DFT results

Task: estimate the DFT-PBEsol result for trigonal HgHfCO (No. 156) (remark: doubtful: the gap is so narrow that the bands may be crossed or inverted).
Answer: calculated energy band gap 0.08 eV

Task: estimate the DFT-PBE result for TiMoC (I-4m2) (+0.5% biaxial strain in the (001) plane).
Answer: (001) out-of-plane strain -0.466 %

Q: What does MACE-MPA-0 (machine-learned potential) give for rhombohedral CsLiTa2O6 (No. 160)?
A: The Hill-averaged shear modulus G_H is 30.40 GPa, the VRH Young's modulus is 83.51 GPa and the Poisson's ratio (Voigt–Reuss–Hill average) is 0.373.

Task: estimate the PET-MAD-S 1.6+D3(BJ) (machine-learned potential) result for rhombohedral GaTe (No. 160) (remark: without LO-TO splitting).
Answer: highest Γ-point phonon frequency 292 1/cm
In the lab, GaTe (monoclinic layered, C2/m) shows a highest zone-centre phonon of 283 cm⁻¹ (single crystal, 300 K, micro-Raman).

Q: What does HSE06@PBE give for cubic OsGe (No. 198)?
A: The calculated energy band gap is 0.80 eV.

Task: estimate the PET-MAD-S 1.6 (machine-learned potential) result for Ag2PbO2 (C2/c) (-1% uniaxial strain along [100]).
Answer: cell volume per atom 17.6 Å³/atom
In the lab, unstrained Ag2PbO2 (C2/c) shows a volume of 17.30 Å³/atom (diffraction).

Q: What does DFT-r2SCAN give for ε-ZrH2 (No. 139)?
A: The cell volume per atom is 9.1 Å³/atom.
When it is measured, the volume is 9.13 Å³/atom (diffraction).

Q: What does revPBE give for orthorhombic CaMnO3 (remark: not the ground state)?
A: The cell volume per atom is 10.8 Å³/atom.

Q: What does DFT-PBEsol give for Si5CGe4 (R3m) (+1% uniaxial strain along [1-100])?
A: The near-Fermi-level density of states (DOS, window half-width ≈ 0.2 eV) is 0.081 states/eV per atom, the total energy per atom referenced to zero strain is 0.730 meV atom⁻¹ and the tension-positive uniaxial stress is 1.203 GPa.

Task: estimate the DFT-r2SCAN result for a sheet of MoSSe (-2% biaxial strain in its plane).
Answer: E_vac − E_VBM 5.72 eV

Task: estimate the PBE+D3 result for tetragonal Cs2Sn2Cl3Br3 (No. 115).
Answer: cell volume per atom 37.1 Å³/atom

Q: What does HSE06@PBE give for ilmenite CdSnO3 (R-3) (+4.5% biaxial strain in the (11-20) plane)?
A: The calculated energy band gap is 2.33 eV.
In experiments on unstrained CdSnO3 (ilmenite, R-3), the band gap is 3.07 eV.

Q: What does DFT-PBE give for orthorhombic FeTeSe (No. 31) (under biaxial strain of +1% in the (001) plane)?
A: The longest Se bond length in the first coordination shell is 2.781 angstrom and the (001) out-of-plane strain is -0.319 %.

Task: estimate the DFT-HSE06 result for trigonal ScGe2SbSe5 (No. 156).
Answer: calculated energy band gap 0.95 eV

Task: estimate the DFT-r2SCAN result for trigonal CsBiMo2O8 (No. 164) (at the lattice parameters of CsInMo2O8).
Answer: calculated minimum direct energy gap 3.727 eV

Task: estimate the SCAN result for rhombohedral LuYAl2O6 (No. 155).
Answer: hole effective mass (harmonic mean over directions) 0.907 mₑ

Q: What does SevenNet-l3i5+D3(BJ) (machine-learned potential) give for monoclinic AlGa4PAs4 (No. 8)?
A: The frequency of the lowest Γ-point optical mode (negative values denote imaginary frequencies) is 68.34 1/cm.

Task: estimate the GFN1-xTB (tight binding) result for monoclinic ordered W0.5Mo0.5Se2 (No. 12) ([010] axis strained uniaxially by -1.5%).
Answer: calculated energy band gap 1.26 eV
When W0.5Mo0.5Se2 (monolayer, P63/mmc) is measured, the optical gap is 1.57 eV (monolayer, 300 K, photoluminescence).

Task: estimate the PET-MAD-S 1.6 (machine-learned potential) result for rhombohedral TaWC2 (No. 166) (under biaxial strain of -3% in the (10-10) plane).
Answer: cell volume per atom 10.4 Å³/atom

Task: estimate the DFT-r2SCAN result for rhombohedral MgSnN2 (No. 166) (remark: doubtful: it includes the strain energy of another functional's geometry).
Answer: ΔE_f -0.44 eV/atom

Task: estimate the DFT-PBE result for a sheet of Nb4Te3SSe4 (remark: doubtful).
Answer: work function Φ 4.91 eV

Q: What does DFT-r2SCAN give for tetragonal SrSbP (No. 129) (under biaxial strain of +0.8% in the (001) plane)?
A: The lattice parameter along the a axis is 4.481 angstrom, the c is 8.811 angstrom, the calculated density is 4.511 g/cm³, the average nearest-neighbour interatomic distance is 2.653 angstrom, the shortest Sr–neighbor distance in the first coordination shell is 3.035 angstrom and the longest Sr bond length in the first coordination shell is 3.314 angstrom.

Task: estimate the DFT-PBE result for CsCl-type RbBr (No. 221) ([110] axis strained uniaxially by +0.75%) (remark: doubtful).
Answer: hole effective mass (harmonic mean over directions) 1.298 mₑ

Task: estimate the DFT-PBE result for monoclinic ordered In0.875Ga0.125As (No. 6) (-2.25% (001) biaxial strain, out-of-plane dimension fixed).
Answer: total energy per atom referenced to zero strain 11.67 meV atom⁻¹ and mean biaxial stress (tension positive) -3.017 GPa